DFT results

At the PBEsol level, Mg2ScPb (P4/mmm) shows an elastic Debye temperature θD of 306.4 K.

According to PET-MAD-S 1.6 (machine-learned potential), F₆Rb₃Zn (P-1) has a cell volume per atom of 18 Å^3/atom.

According to LDA, Ag₃BiS₂Te₂ (C2) (remark: doubtful: it includes the strain energy of another functional's geometry) has a formation enthalpy of 0.0 eV per atom.

At the SevenNet-0 (machine-learned potential) level, HfPt₅ (Cmmm) (remark: without LO-TO splitting) shows an ω_max(Γ) of 122 1/cm.

At the PBEsol level, HfLuO₆Sb (P312) (using the LaHfSbO₆ cell parameters) (remark: without LO-TO splitting) shows an ω_max(Γ) of 594 1/cm.

At the HSE06 level, AlIn₃N₅Sc (R3m) shows a calculated min. direct gap of 1.488 eV.

According to PET-OMAD-S (machine-learned potential), Al₃Hf₂Ir₃Mg₃Zr (Imm2) has a G_Hill of 49.54 GPa, a Young's modulus (Voigt–Reuss–Hill average) of 133.3 GPa, a highest Gamma-point phonon wavenumber of the calculated cell of 358.1 1/cm, a ΔH_mix relative to MgZrIrAl (F-43m) and MgHfIrAl (F-43m) of -0.933 meV per atom, a VRH Poisson's ratio of 0.345 and a polycrystalline longitudinal sound velocity of 4.578 km/s.

According to r²SCAN, LaSr₄ (R-3m) has a formation enthalpy of 0.1 eV per atom.

According to TPSS, CoV (Pm-3m) has a magnetic moment of 1.0 μB/atom.

In the lab, CaZrO3 (Pnma) shows a formation enthalpy of -1776 kJ/mol, or -3.682 eV/atom (powder, 298.15 K, hydrofluoric acid solution calorimetry). According to r²SCAN, calcium zirconate (CaZrO₃) (Cmcm) has a formation enthalpy of -3.5 eV per atom.

According to HSE12s, molybdenum triboride (MoB₃) (R-3m) ((0001) plane strained biaxially by +0.8%) has a calculated energy gap of 0.0 eV.

According to r²SCAN, Mg₅O₂Te₃ (I-4m2) (remark: doubtful: two programs disagree under PBEsol) has an optical anisotropy Δn (ne − no) of 0.067.